First-principles data

Ba2TmNbO6 [Fm-3m], (100) surface, ending in O over 2 Ba, from the bulk band edges by HSE06 (remark: 4f levels left out) → electron affinity χ 0.4 eV
Sr2MgSb2 [Cmc21], Ni on Mg's site by r2SCAN+rVV10 with HSE06 band edges → ZPL position for hole capture by a center of charge -1 0.74 eV, relaxation energy E$_{rel}$ (hole capture, initial charge -1) 0.15 eV, luminescence band maximum for radiative capture of a hole by the defect with charge -1 0.59 eV, emission linewidth at 300 K for hole capture by the -1 charge state 0.21 eV
Lu$_{3}$B$_{5}$O$_{12}$ [Pmna], H in an interstitial position by HSE06 → charge-state transition level (+/−) referenced to the VBM 5.08 eV, charge-state transition level (+/−) under the CBM 2.09 eV
Zr$_{3}$Fe(20$\bar{1}$) slab [C2/m], top layer Zr, then ZrFe by r²SCAN → isotropic part of the surface stress tensor (positive for tension) 1.3 N/m
BaAg$_{2}$PdF$_{6}$ [C2/m], O incorporated on the F sublattice, 8j site at (0.08, 0.26, 0.37) by r2SCAN with HSE06 band edges → charge-state transition level (+/0) referenced to the VBM 0.88 eV, charge-state transition level (+/0) under the CBM 2.41 eV, charge-state transition level (0/−) referenced to the VBM 1.78 eV, charge-state transition level (0/−) under the CBM 1.51 eV
GeSe$_{2}$(010) slab [Ibam], top layer Se, then Ge by r2SCAN+rVV10 → isotropic part of the surface stress tensor (positive for tension) 0.0 N/m
ordered Ca$_{3}$Sb$_{1.5}$P$_{0.5}$(10$\bar{1}$) slab [P2$_{1}$/c], top layer Ca, then Ca and Ca by r2SCAN+rVV10 → outward relaxation of surface Ca atoms relative to the slab center -0.40 angstrom
GaSb, H in an interstitial position paired with the Ga vacancy by HSE06 (remark: the host may rearrange around H_i(-1)) → binding energy of the complex (energy cost of separating the pair) for n-type limit, E$_{F}$ = E$_{c}$ 1.03 eV
NiSbF(021) slab [Pmmn], top layer NiSb, then 2 F by r²SCAN → vacuum work function 5.2 eV
sillenite-type Bi$_{12}$TiO$_{20}$(110) slab, top layer a half layer of Bi, then 3 O by r²SCAN → surface energy per unit area 0.6 J/m2
Hf$_{2}$NbSe$_{6}$ [C2/m] by r2SCAN+rVV10 → magnitude of m$_{s}$(Nb) with SOC 0.31 μ_B
CaGaGe(0001) slab [P6$_{3}$/mmc], top layer Ca, then Ga by r²SCAN → vacuum work function 2.8 eV
NiIrF$_{6}$(0001) slab [P$\bar{3}$1c], top layer Ni, then 3 F, from the bulk band edges by HSE06 → ionization potential 10.6 eV
Hf$_{0.741}$Zr$_{0.259}$Se$_{2}$ [P$\bar{3}$m1], random alloy by r2SCAN+rVV10 → mean nearest-neighbour Hf–Se distance 2.67 angstrom, mean nearest-neighbour Zr–Se distance 2.69 angstrom
C-type Y$_{2}$O$_{3}$, Ca incorporated on the Y sublattice paired with Ca incorporated on the Y sublattice by r²SCAN → binding energy of the complex (energy cost of separating the pair) for Ca$_\text{Y}^{-}$ + Ca$_\text{Y}^{-}$ ⇌ (Ca$_\text{Y}$–Ca$_\text{Y}$)$^{2-}$ -0.37 eV
BaSrCuGa [R3m] by r2SCAN+rVV10 → magnetic polarization J 0.026 T, spin polarization P at the Fermi energy 63 %
ZnCN$_{2}$ [I$\bar{4}$2d], neutral C vacancy, under carbon-rich conditions by r²SCAN → ΔE$_{f}$ 3.2 eV
Y$_{0.667}$In$_{5.333}$WO$_{12}$ [R$\bar{3}$], random alloy by HSE06 → computed bandgap 3.8 eV
Gd$_{6}$IrO$_{12}$(10$\bar{1}$1) slab [R$\bar{3}$], top layer O, then O and Gd, from the bulk band edges by r²SCAN → electron affinity χ 4.8 eV
ilmenite TiSnO$_{3}$ by r2SCAN+rVV10 → computed bandgap 1.2 eV [lab value: band gap 1.82 eV (powder, diffuse reflectance)]
MgO, Mg vacancy paired with Ti incorporated on the Mg sublattice by HSE06 → binding energy of the complex (energy cost of separating the pair) for p-type limit, E$_{F}$ = E$_{v}$ 0.27 eV, binding energy of the complex (energy cost of separating the pair) for E$_{F}$ = E$_{v}$ + E$_{g}$/2 1.77 eV, binding energy of the complex (energy cost of separating the pair) for n-type limit, E$_{F}$ = E$_{c}$ 0.17 eV, binding energy of the complex (energy cost of separating the pair) for neutral defects 8.18 eV
Cd3ZnS4 [P-43m], S on Cd's site by HSE06 → charge-state transition level (+/0) referenced to the VBM 0.80 eV, charge-state transition level (+/0) under the CBM 1.53 eV, charge-state transition level (0/−) referenced to the VBM 1.88 eV, charge-state transition level (0/−) under the CBM 0.45 eV, charge-state transition level (−/2−) referenced to the VBM 1.91 eV, charge-state transition level (−/2−) under the CBM 0.42 eV
InGaZnO4 [P2/m], Sn on In's site next to Zn on Ga's site, an ordered alloy by HSE06 → net magnetic moment of the defect with charge +1 1 μ_B, net magnetic moment of the defect with charge 0 0 μ_B
ordered Ba$_{0.25}$Sr$_{0.75}$F$_{2}$ [Pm$\bar{3}$m], H in an interstitial position, in the growth limit that most favours this defect by r2SCAN with HSE06 band edges → formation energy at the VBM for charge state +1 -2.86 eV, formation energy at the VBM for charge state 0 3.01 eV, formation energy at the VBM for charge state -1 8.06 eV
V$_{3}$Sn(110) slab [Pm$\bar{3}$n], top layer a half layer of Sn, then 2 V by r²SCAN → isotropic part of the surface stress tensor (positive for tension) 2.6 N/m
Ca$_{3}$SbBO$_{3}$ [P6$_{3}$/mmc], Tm incorporated on the Ca sublattice, Wyckoff site 2b, x = 0, y = 0, z = 0.25, growth conditions minimizing the defect formation energy by r2SCAN with HSE06 band edges (remark: further charges may be stable) → formation energy at the VBM for charge state +1 -0.55 eV, formation energy at the VBM for charge state 0 1.98 eV, formation energy at the VBM for charge state -1 5.44 eV
Mn$_{4}$B$_{2}$S$_{6}$O$_{25}$(10$\bar{1}$0) slab [P$\bar{3}$], top layer 2 O, then O, from the bulk band edges by r2SCAN+U → electron affinity χ 3.3 eV
4H-SiC [P63mc], B on C's site next to Ge on Si's site by HSE06 → binding energy of the complex (energy cost of separating the pair) for B$_\text{C}^{+}$ + Ge$_\text{Si}^{0}$ ⇌ (B$_\text{C}$–Ge$_\text{Si}$)$^{+}$ 0.19 eV, binding energy of the complex (energy cost of separating the pair) for B$_\text{C}^{0}$ + Ge$_\text{Si}^{0}$ ⇌ (B$_\text{C}$–Ge$_\text{Si}$)$^{0}$ 0.18 eV, binding energy of the complex (energy cost of separating the pair) for B$_\text{C}^{-}$ + Ge$_\text{Si}^{0}$ ⇌ (B$_\text{C}$–Ge$_\text{Si}$)$^{-}$ 0.16 eV
MnAl$_{0.5}$Mg$_{0.5}$Ge [P4/nmm], random alloy by r²SCAN → ΔE$_{mix}$ 41.3 meV per atom, Ω (regular solution model) 0.495 eV per shared site, net magnetic spin moment μ$_{spin}$ 0.00 μB/atom, density 5.10 g/cm3, V/V$_{Vegard}$ − 1 2.9 %
Zn$_{2}$SnSiP$_{4}$ [I$\bar{4}$], Zn vacancy, 2c position, (x, y, z) = (0, 0.5, 0.25), growth chemical potentials minimizing the defect's E$_{form}$ by r2SCAN with HSE06 band edges (remark: further charges may be stable) → formation energy (E$_{F}$ = E$_{g}$/2) 1.74 eV
Ba$_{2}$GaNbO$_{6}$ [Fm$\bar{3}$m], Ba vacancy by HSE06 → charge-state transition level (0/2−) referenced to the VBM 0.76 eV, charge-state transition level (0/2−) under the CBM 4.05 eV
Sr-hardystonite (Sr$_{2}$ZnSi$_{2}$O$_{7}$), (100) surface plane, top layer O, then Sr, from the bulk band edges by HSE06 → ionization potential 7.9 eV